Q: What does r2SCAN give for AlRu₂Si₂ [No. 164]?
A: The density is 6.63 g/cm³, the cohesive energy is 5.53 eV/atom and the states at Fermi level is 0.563 per eV per atom.

Task: estimate the r2SCAN result for CsYS₂O₆ [No. 205].
Answer: static dielectric constant 9.2

Q: What does r2SCAN give for BST50 (BaSrTi₂O₆) [No. 8]?
A: The formation energy is -3.43 eV/atom.

Task: estimate the r2SCAN result for Sr7CaSi4S16 [P1].
Answer: electronic permittivity 4.36, lowest optical vibration at Γ 41 cm⁻¹, highest vibration at Γ, with the longitudinal shift 576 cm⁻¹ and mean frequency of the polar vibrations 73 cm⁻¹

Task: estimate the r2SCAN result for monoclinic hafnium(IV) fluoride.
Answer: electronic permittivity 2.61, lowest optical vibration 81 cm⁻¹, highest vibration at Γ, with the longitudinal shift 688 cm⁻¹, largest principal refractive index 1.63 and largest principal Born charge of Hf 5.85 e

Task: estimate the DD-r2SCANH with spin-orbit coupling result for Sb3AsO2S4 [P1].
Answer: excess of the least direct gap over the band gap by DD-r2SCANH 0.18 eV

Task: estimate the linear response in PBEsol result for Pt₂YNaAs₂ [No. 194].
Answer: electron-phonon coupling λ 1.05

Q: What does HSE06 give for MgK₆O₄ [No. 186]?
A: The theoretical band gap is 3.15 eV.

Task: estimate the HSE06 result for W₂O₅Cl₂ [No. 42].
Answer: theoretical band gap 3.21 eV

Task: estimate the r2SCAN result for hcp platinum hydride.
Answer: magnetic moment 0.00 μB/atom

Task: estimate the r2SCAN result for ZnPdSc [No. 63].
Answer: resistivity at 300 K of a square wire 8 nm wide in r2SCAN 23.1 μΩ cm

Q: What does HSE06 give for Al₂HgS₄ [No. 227]?
A: The theoretical least direct gap is 2.37 eV.

Task: estimate the r2SCAN+rVV10 result for zinc diiodide (ZnI₂) [No. 115].
Answer: volume 35.9 Å³/atom

Q: What does DD-r2SCANH with spin-orbit coupling give for lutetium(III) chloride (LuCl₃) [No. 176]?
A: The theoretical band gap is 6.50 eV.

Q: What does PBEsol give for Ti₂CO [No. 166]?
A: The logarithmic mean energy of the phonons that couple is 37.2 meV, the London penetration depth without defects is 39 nm, the coherence length without defects is 697 nm, the spread of the superconducting gap over the Fermi surface is 64 % and the product of λ and the phonons' mean square energy is 804 meV².

Task: estimate the GW (G0W0 from r2SCAN) result for SnNaP [No. 160] (start: r²SCAN).
Answer: theoretical band gap 1.24 eV
When SnNaP (P63mc) is measured, the band gap is 0.95 eV (powder, diffuse reflectance).

Q: What does r2SCAN give for In₇Nb₂C [No. 166]?
A: The share of sunlight that a flat surface absorbs is 21 %, the plasmonic quality −ε1/ε2 at 633 nm is 1.22, the reflectance at 633 nm is 80 %, the transmittance of daylight through a film 10 nm thick is 17 %, the contrast of the reflectance between polarisations at 633 nm is 4 points and the mean ε2 of the transitions between bands from 800 to 2500 nm is 82.7.

Task: estimate the r2SCAN result for Ti2B [Cmcm].
Answer: magnetic moment 0.00 μB/atom

Q: What does HSE06 give for Fr₂GeF₆ [No. 225]?
A: The theoretical least direct gap is 8.25 eV, the density is 5.20 g/cm³ and the energy above competing phases is -79 meV/atom.

Q: What does r2SCAN give for Rh₂MgSc [No. 225]?
A: The density is 7.32 g/cm³, the cohesive energy is 4.99 eV/atom and the states at Fermi level is 0.413 per eV per atom.

Q: What does r2SCAN give for LaB₂N₃ [No. 36]?
A: The electronic permittivity is 5.64, the lowest optical vibration at Γ is 43 cm⁻¹, the highest vibration at Γ, with the longitudinal shift is 1341 cm⁻¹ and the mean frequency of the polar vibrations is 203 cm⁻¹.

Q: What does the learned potential PET-MAD give for RhBe2 [I4/mmm]?
A: The height above the crystal of the lowest other structure found, in a learned potential at its own relaxed structures is -30 meV per atom.

Task: estimate the Boltzmann equation in PET-MAD, on a structure that the potential relaxed and DFT didn't result for palladium phosphide sulfide (PdPS) [No. 13] (temperature: 300).
Answer: share of the lattice thermal conductivity that is tunnelling between modes at 300 K by the Boltzmann equation in a learned potential 0.0 %, share of the heat-carrying phonons' scattering that is by four-phonon collisions at 300 K by the Boltzmann equation in a learned potential 5 % and free path beyond which half of the heat is carried at 300 K by the Boltzmann equation in a learned potential 140.3 nm

Q: What does PBEsol, fully quasi-harmonic give for Bi₂PbNa [No. 123]?
A: The mean linear thermal expansion at 300 K in the full quasi-harmonic approximation by PBEsol is 35.4 10⁻⁶/K.